Calculated properties

stannite Cu₂FeS₄Sn, +4.5% [110] uniaxial strain / PBE / volume: 20.5 Å³ per atom [measured: unstrained Cu2FeS4Sn (I-42m): volume 19.91 Å³/atom (diffraction)]
Ag [R3̄m, rhombohedral], under 8 GPa pressure / optB88-vdW / volume: 16.8 Å³ per atom [measured: Ag (Fm-3m) at ambient pressure: volume 17.06 Å³/atom (diffraction)]
NaAlSi [P4/nmm], +2.25% biaxial strain in the (001) plane / r2SCAN / volume: 21.3 Å³ per atom [measured: unstrained NaAlSi (P4/nmm): volume 21.03 Å³/atom (diffraction)]
La2Ni2GaAs [Imm2] / SevenNet-0 (machine-learned potential) / volume: 21.3 Å³ per atom
Cd₃MnTe₄ [Pmm2, orthorhombic], +1.5% (001) biaxial strain / PBEsol / volume: 33.1 Å³ per atom
Hf₃O₁₀Zr₂ [R3̄m, rhombohedral], under 12 GPa pressure / SevenNet-0 (machine-learned potential) / volume: 10.6 Å³ per atom
HgMn₃Te₄ [P3̄m1, trigonal] / PBE / volume: 26.3 Å³ per atom
BrMg₂MoN₂ [P6̄m2, hexagonal] / revPBE / volume: 14.5 Å³ per atom